{"formula": "RuNi2Cu", "sg": "P-6m2", "case": "-0.75% uniaxial strain along [1-100]", "xc": "DFT (PBEsol)", "room-temperature resistivity [micro-ohm cm]": 9.0}
{"formula": "zinc-blende cadmium sulphide", "sg": "F-43m, no. 216", "observed": "volume = 24.81 Å³/atom (diffraction)", "xc": "CHGNet 0.3.0 (machine-learned potential)", "volume [Å³ per atom]": 26.2}